Relaxed structures from a DFT study of interstitial C in As2Se3 (C2/m)

They can include metastable forms and reference structures, such as a clean host or a free molecule. Learned potentials proposed many of the starting structures, and made any amorphous part.

A periodic cell (As20CSe30, charge +2), relaxed in r2SCAN+rVV10 with forces of up to 0.12 eV/Å left:
51
Lattice="-0.8078 0 9.4708 6.8407 -9.333 0.0162 6.8407 9.333 0.0162" pbc="T T T"
Se 5.101 -1.884 0.139
Se 5.024 -5.637 0.293
Se 11.859 0.018 0.3
Se 4.967 1.85 0.34
Se 5.074 5.588 0.314
As 2.763 -1.975 1.124
As 2.663 1.89 1.248
As 9.49 0.005 1.334
As 9.549 3.667 1.347
As 9.536 -3.66 1.387
Se 7.129 -3.644 2.664
Se 7.093 -0.005 2.703
Se 7.133 3.746 2.805
Se 7.445 7.64 2.84
Se 7.004 -7.295 3.049
Se 3.598 -3.778 3.146
Se 3.56 -0.165 3.107
Se 10.315 -1.844 3.209
Se 3.464 3.767 3.199
Se 10.313 1.854 3.257
C 1.837 -0.507 3.611
As 8.062 -1.812 4.089
As 8.058 1.851 4.099
As 8.088 -5.396 4.157
As 8.316 5.447 4.203
As 0.824 0.528 4.87
As 4.786 1.832 5.224
As 4.709 -5.638 5.333
As 4.798 -1.892 5.372
As 4.758 5.599 5.385
As 11.592 -0.011 5.483
Se 2.474 1.885 6.132
Se 2.551 -1.897 6.286
Se 9.3 3.723 6.259
Se 9.401 -3.716 6.361
Se 9.363 -0.026 6.357
Se 5.756 -3.743 6.71
Se 5.761 0.012 6.659
Se 5.714 3.656 6.676
Se 5.626 -7.362 6.848
Se 5.733 7.446 6.813
As 3.367 -3.79 8.105
As 3.363 -0.052 8.127
As 10.18 -1.834 8.173
As 10.122 1.836 8.244
As 3.382 3.832 8.271
Se 1.035 -0.046 9.127
Se 7.842 -1.849 9.235
Se 7.869 5.529 9.155
Se 7.834 -5.594 9.253
Se 7.768 1.857 9.265

A periodic cell (As20CSe30, charge -1, atomic moments summing to 0.7 μB), relaxed in r2SCAN+rVV10:
51
Lattice="-0.8078 0 9.4708 6.8407 -9.333 0.0162 6.8407 9.333 0.0162" pbc="T T T"
Se 5.063 -5.568 0.241
Se 5.067 -1.897 0.232
Se 11.938 0.039 0.301
Se 5.108 1.821 0.275
Se 5.048 5.601 0.338
As 2.725 -1.901 1.233
As 9.563 3.765 1.255
As 9.62 -3.731 1.377
As 9.375 0.077 1.371
As 2.534 1.787 1.352
Se 7.124 -7.582 2.593
Se 7.112 0.11 2.597
Se 7.125 3.805 2.624
Se 7.13 7.396 2.626
Se 7.269 -3.732 2.874
Se 10.533 -1.788 3.027
Se 3.693 3.655 3.009
Se 3.527 -3.734 3.142
Se 3.416 -0.049 3.262
Se 10.239 1.913 3.272
As 1.11 -0.019 3.974
As 7.937 1.881 3.991
As 8.114 5.598 4.035
As 8.527 -5.314 4.338
As 8.526 -2.152 4.338
As 4.605 5.6 4.925
C 9.471 -3.736 5.24
As 4.734 -5.651 5.313
As 4.713 -1.811 5.295
As 11.605 0.002 5.394
As 4.763 1.866 5.365
Se 2.534 -1.854 6.269
Se 9.387 -0.023 6.335
Se 2.55 1.893 6.318
Se 9.389 3.72 6.28
Se 5.546 3.904 6.565
Se 5.554 7.3 6.566
Se 5.815 -7.476 6.685
Se 5.635 -3.729 6.711
Se 5.806 0.007 6.669
Se 8.785 -3.742 7.004
As 3.316 -3.731 7.991
As 3.453 0.031 8.219
As 10.296 1.832 8.245
As 10.123 -1.81 8.263
As 3.291 3.672 8.251
Se 1.067 -0.052 9.099
Se 7.908 1.917 9.121
Se 7.821 5.603 9.151
Se 7.808 -5.693 9.314
Se 7.804 -1.785 9.314

A periodic cell (As20CSe30, charge +2), relaxed in r2SCAN+rVV10 with forces of up to 0.33 eV/Å left:
51
Lattice="-0.8078 0 9.4708 6.8407 -9.333 0.0162 6.8407 9.333 0.0162" pbc="T T T"
Se 5.137 5.396 0.137
Se 11.844 -0.057 0.274
Se 5.006 1.752 0.315
Se 4.993 -5.623 0.374
Se 4.945 -1.91 0.362
As 9.495 0.007 1.177
As 9.637 -3.886 1.268
As 2.613 1.765 1.31
As 2.638 -1.888 1.356
As 9.506 3.703 1.416
Se 7.076 -7.483 2.69
Se 7.195 -3.744 2.679
Se 7.046 3.676 2.747
Se 7 7.387 2.737
Se 7.07 -0.1 2.759
Se 3.369 -0.07 3.126
Se 3.432 -3.746 3.194
Se 10.256 1.862 3.193
Se 3.478 3.628 3.186
Se 10.379 -1.804 3.335
As 1.135 -0.049 4.048
As 8.086 -5.636 4.076
As 8.032 -1.919 4.13
As 8.017 1.81 4.087
As 8.046 5.549 4.089
As 4.561 6.017 5.011
As 11.593 0.232 5.389
As 4.905 -5.556 5.467
As 4.866 -1.912 5.518
As 4.86 1.809 5.712
Se 9.418 -3.776 6.256
Se 2.576 -1.929 6.288
Se 2.56 1.748 6.283
Se 9.488 3.696 6.304
Se 9.361 0.007 6.367
Se 5.702 7.638 6.534
Se 6.323 4.47 6.782
Se 5.797 -7.406 6.861
Se 5.797 -3.755 6.89
Se 5.754 -0.174 7.01
C 5.119 3.231 7.034
As 10.146 -1.849 8.064
As 3.272 -3.826 8.238
As 3.242 -0.161 8.187
As 10.199 1.89 8.212
As 3.53 3.528 8.203
Se 7.896 -5.589 9.2
Se 7.881 -1.929 9.154
Se 0.902 -0.085 9.195
Se 7.829 1.827 9.206
Se 7.769 5.494 9.194

A periodic cell (As20CSe30, charge -2), relaxed in r2SCAN+rVV10 with forces of up to 0.15 eV/Å left:
51
Lattice="-0.8078 0 9.4708 6.8407 -9.333 0.0162 6.8407 9.333 0.0162" pbc="T T T"
Se 5.017 5.445 0.142
Se 5.033 -1.94 0.347
Se 4.894 -5.683 0.351
Se 11.75 -0.032 0.387
Se 4.88 1.766 0.356
As 9.43 -3.931 1.19
As 2.563 1.883 1.31
As 9.369 3.675 1.258
As 2.711 -1.885 1.445
As 9.469 -0.09 1.36
Se 6.977 3.705 2.715
Se 7.14 7.436 2.721
Se 7.123 -3.736 2.788
Se 6.979 -0.084 2.82
Se 7.066 -7.542 2.95
Se 3.446 -3.823 3.133
Se 10.272 -1.778 3.091
Se 10.134 1.821 3.116
Se 3.443 3.673 3.154
Se 3.526 -0.052 3.263
As 8.08 5.567 4.043
As 8.09 -5.635 4.139
As 8.1 -1.875 4.13
As 7.926 1.849 4.085
As 1.354 -0.058 4.246
As 5.078 6.017 5.22
As 11.647 0.164 5.439
As 4.997 -5.588 5.512
As 4.853 -1.928 5.49
As 4.788 1.924 5.613
Se 9.76 -3.767 6.145
Se 2.456 1.675 6.231
Se 9.555 3.685 6.186
Se 2.568 -1.99 6.278
Se 9.379 0.014 6.275
Se 6.382 4.419 6.592
Se 5.876 7.736 6.737
Se 5.764 -0.168 6.835
Se 5.831 -7.463 6.876
Se 5.874 -3.769 6.886
C 5.078 3.183 6.965
As 3.516 3.595 7.962
As 10.152 -1.967 8.168
As 3.265 -0.066 8.245
As 10.028 1.847 8.192
As 3.303 -3.75 8.274
Se 7.842 -2.027 9.068
Se 7.709 1.898 9.062
Se 0.944 -0.059 9.211
Se 7.819 5.675 9.233
Se 7.537 -5.705 9.387

A periodic cell (As40CSe60, charge -2), relaxed in r2SCAN+rVV10:
101
Lattice="-13.6814 0 -0.0324 -6.0329 9.333 -9.487 -6.0329 -9.333 -9.487" pbc="T T T"
Se -13.866 0.003 -18.592
As -16.148 -0.012 -17.605
Se -11.848 -1.98 -16.402
Se -18.668 0.017 -16.167
Se -11.732 1.942 -16.131
Se -22.225 0.015 -15.801
Se -15.438 1.857 -15.847
Se -15.405 -1.855 -15.731
As -10.998 -3.743 -14.974
As -17.641 -1.85 -14.819
As -17.667 1.895 -14.847
As -10.747 3.82 -14.85
As -10.643 0.151 -14.642
As -14.154 -3.754 -13.659
As -14.144 -0.027 -13.686
As -20.975 -1.892 -13.599
As -13.917 3.739 -13.575
As -21.017 1.981 -13.46
Se -9.718 1.745 -12.865
Se -16.172 3.77 -12.754
Se -9.195 5.68 -12.79
Se -16.357 -3.744 -12.667
Se -9.564 -1.927 -12.703
Se -16.354 0.044 -12.681
Se -9.534 -5.625 -12.608
Se -19.379 4.403 -12.493
Se -13.138 -5.621 -12.256
Se -13.122 -1.868 -12.317
Se -19.983 -3.763 -12.244
Se -20.047 -0.142 -12.182
Se -13.059 1.827 -12.242
Se -12.959 5.617 -12.208
C -20.74 3.221 -12.1
As -8.543 3.656 -10.993
As -15.604 1.92 -10.866
As -8.75 -7.466 -10.756
As -15.553 -5.626 -10.8
As -8.785 -3.77 -10.799
As -15.571 -1.871 -10.837
As -8.702 7.442 -10.85
As -8.734 -0.062 -10.748
As -15.486 5.674 -10.71
Se -17.942 1.959 -10.024
Se -17.914 -1.904 -9.909
Se -17.838 5.712 -9.851
Se -10.998 7.384 -9.893
Se -11.05 -7.496 -9.776
Se -17.894 -5.612 -9.795
Se -11.098 -3.748 -9.803
Se -11.159 -0.013 -9.783
Se -11.371 3.706 -9.625
Se -7.821 5.398 -9.371
Se -14.647 -7.455 -9.169
Se -7.846 -5.558 -9.181
Se -14.675 -3.718 -9.227
Se -7.894 -1.838 -9.198
Se -14.768 0.019 -9.183
Se -7.966 1.787 -9.135
Se -14.763 3.725 -9.088
Se -14.631 7.498 -9.137
As -17.095 0.02 -8.285
As -17.109 3.737 -8.272
As -10.268 5.439 -8.332
As -10.193 -5.576 -8.184
As -17.031 -3.711 -8.234
As -10.233 -1.81 -8.152
As -10.327 1.888 -8.241
As -16.999 -7.443 -8.134
As -17.133 7.466 -8.096
Se -12.598 -5.584 -6.796
Se -5.778 -3.682 -6.814
Se -12.623 -1.866 -6.769
Se -5.927 -0.012 -6.812
Se -5.956 3.68 -6.823
Se -12.625 5.64 -6.722
Se -12.729 1.843 -6.634
Se -16.316 -1.711 -6.492
Se -16.18 -5.511 -6.359
Se -9.35 -3.729 -6.396
Se -16.397 1.88 -6.422
Se -9.447 -0.027 -6.304
Se -9.445 3.688 -6.306
Se -16.361 5.535 -6.34
As -4.847 -1.81 -5.463
As -4.963 1.871 -5.477
As -11.554 -3.74 -5.439
As -11.651 3.737 -5.36
As -11.646 -0.007 -5.338
As -14.67 -3.264 -4.291
As -7.998 -1.877 -4.07
As -14.888 0.202 -4.109
As -8.113 1.845 -4.123
As -14.95 3.767 -4.112
Se -10.327 1.848 -3.174
Se -10.226 -1.89 -3.145
Se -3.449 0.044 -3.141
Se -13.802 -1.541 -2.783
Se -7.051 0.013 -2.729
Se -13.906 1.981 -2.724
As -9.501 -0.033 -1.235
Se -11.856 0.027 -0.259

A periodic cell (As20CSe30, charge +1, atomic moments summing to 0.7 μB), relaxed in r2SCAN+rVV10 with forces of up to 0.29 eV/Å left:
51
Lattice="-0.8078 0 9.4708 6.8407 -9.333 0.0162 6.8407 9.333 0.0162" pbc="T T T"
Se 5.1 5.405 0.134
Se 11.849 -0.057 0.315
Se 4.958 1.776 0.277
Se 4.984 -5.629 0.385
Se 4.945 -1.884 0.356
As 9.509 0.02 1.2
As 9.562 -3.909 1.263
As 2.554 1.845 1.275
As 2.643 -1.874 1.382
As 9.499 3.717 1.378
Se 7.035 3.668 2.719
Se 7.025 7.381 2.747
Se 7.079 -7.498 2.794
Se 7.195 -3.711 2.758
Se 7.072 -0.099 2.789
Se 3.438 -3.776 3.169
Se 3.413 -0.097 3.155
Se 10.238 1.863 3.171
Se 3.482 3.639 3.171
Se 10.396 -1.784 3.347
As 8.112 -5.647 4.121
As 1.224 -0.061 4.119
As 8.005 1.824 4.087
As 8.046 5.542 4.06
As 8.063 -1.889 4.179
As 4.6 6.043 5.027
As 11.601 0.227 5.397
As 4.956 -5.559 5.488
As 4.85 -1.922 5.507
As 4.848 1.78 5.666
Se 2.518 1.701 6.2
Se 9.452 -3.766 6.256
Se 2.569 -1.977 6.286
Se 9.533 3.69 6.299
Se 9.38 0.021 6.36
Se 5.733 7.643 6.546
Se 6.346 4.401 6.622
Se 5.83 -7.417 6.874
Se 5.837 -3.742 6.883
Se 5.743 -0.172 6.979
C 5.102 3.206 6.98
As 10.159 -1.89 8.131
As 3.525 3.575 8.103
As 3.279 -3.805 8.245
As 3.221 -0.126 8.199
As 10.201 1.885 8.198
Se 7.877 -1.947 9.14
Se 0.888 -0.067 9.202
Se 7.834 1.81 9.189
Se 7.785 5.513 9.167
Se 7.685 -5.61 9.333

A periodic cell (As40CSe60, charge +1, atomic moments summing to 0.7 μB), relaxed in r2SCAN+rVV10:
101
Lattice="-13.6814 0 -0.0324 -6.0329 9.333 -9.487 -6.0329 -9.333 -9.487" pbc="T T T"
Se -13.868 -0.04 -18.643
As -16.175 -0.029 -17.638
Se -11.853 -1.897 -16.299
Se -18.665 -0.015 -16.232
Se -11.826 1.871 -16.222
Se -15.4 -1.864 -15.76
Se -22.292 -0.013 -15.837
Se -15.446 1.843 -15.811
As -10.889 -3.737 -14.913
As -17.642 -1.872 -14.878
As -10.844 -0.007 -14.878
As -17.687 1.853 -14.873
As -10.8 3.735 -14.841
As -14.095 -3.752 -13.605
As -14.107 -0.033 -13.628
As -14.001 3.737 -13.566
As -20.915 -1.89 -13.546
As -20.977 1.811 -13.369
Se -16.317 -3.736 -12.654
Se -9.608 1.743 -12.668
Se -16.249 3.717 -12.687
Se -9.462 5.605 -12.727
Se -9.484 -5.583 -12.6
Se -9.496 -1.912 -12.635
Se -16.313 0.005 -12.642
Se -13.083 -1.883 -12.259
Se -19.401 4.397 -12.344
Se -13.105 -5.623 -12.204
Se -19.911 -3.727 -12.196
Se -13.079 1.85 -12.198
Se -13.062 5.616 -12.192
Se -19.969 -0.112 -12.102
C -20.655 3.195 -12
As -8.72 7.472 -10.857
As -15.509 -5.614 -10.811
As -15.528 -1.882 -10.82
As -8.802 -0.093 -10.765
As -15.49 1.881 -10.847
As -8.561 3.587 -10.834
As -15.531 5.618 -10.771
As -8.721 -7.45 -10.735
As -8.736 -3.765 -10.74
Se -17.884 1.848 -9.868
Se -11.042 -7.484 -9.772
Se -17.878 -5.559 -9.783
Se -11.056 -3.748 -9.783
Se -17.864 -1.875 -9.84
Se -11.12 -0.033 -9.766
Se -17.877 5.628 -9.819
Se -11.021 7.424 -9.843
Se -11.196 3.717 -9.704
Se -7.786 5.468 -9.325
Se -14.678 -7.477 -9.173
Se -14.652 -3.754 -9.189
Se -14.675 0.016 -9.188
Se -7.882 1.845 -9.184
Se -14.674 7.481 -9.166
Se -7.843 -5.594 -9.108
Se -7.867 -1.842 -9.127
Se -14.679 3.743 -9.147
As -17.036 0.085 -8.327
As -10.191 5.515 -8.267
As -17.018 -7.476 -8.182
As -16.993 -3.787 -8.215
As -10.287 1.888 -8.188
As -16.999 3.772 -8.188
As -17.016 7.498 -8.171
As -10.192 -5.615 -8.148
As -10.188 -1.873 -8.127
Se -12.633 -5.612 -6.763
Se -5.838 3.716 -6.78
Se -12.575 5.614 -6.812
Se -5.765 -3.696 -6.71
Se -12.639 -1.882 -6.737
Se -5.801 -0.026 -6.717
Se -12.646 1.853 -6.724
Se -16.279 1.917 -6.369
Se -16.28 5.593 -6.358
Se -16.226 -5.621 -6.327
Se -9.379 -3.746 -6.331
Se -9.407 -0.016 -6.296
Se -9.414 3.704 -6.321
Se -16.195 -1.755 -6.228
As -11.608 -3.748 -5.403
As -11.62 -0.011 -5.352
As -4.821 1.888 -5.395
As -11.628 3.747 -5.389
As -4.829 -1.844 -5.314
As -15.119 -3.285 -4.498
As -8.06 -1.871 -4.089
As -14.961 0.246 -4.15
As -8.069 1.845 -4.1
As -14.888 3.787 -4.073
Se -10.296 -1.887 -3.154
Se -10.306 1.866 -3.173
Se -3.496 0.071 -3.116
Se -13.964 -1.67 -2.984
Se -7.072 -0.009 -2.717
Se -13.888 1.963 -2.706
As -9.532 -0.002 -1.311
Se -11.87 0.011 -0.33
